Simulation summary

At the PBE+D4 level, the (001) surface of In2B in Pnnm (3.8 Å film) shows a density of states within about 0.2 eV of the Fermi level of 0.446 states/eV per atom. According to PBE0@PBE, a two-dimensional crystal of I$_6$Na$_2$Re in R$\bar{3}$, No. 148 (1-layer-thick film) has an electron affinity of 4.1 eV. At the DFT-PBE level, ordered Mg$_{0.5}$Zn$_{0.5}$O in R3m, No. 160 shows a calculated smallest direct gap of 1.433 eV. In the lab, Mg0.5Zn0.5O (alloy, P63mc) shows a band gap of 4.5 eV (film). At the PET-MAD-S 1.6 (machine-learned potential) level, Cd$_2$HgMg$_2$S$_5$ in R3m, No. 160 shows a bulk modulus of 58 GPa.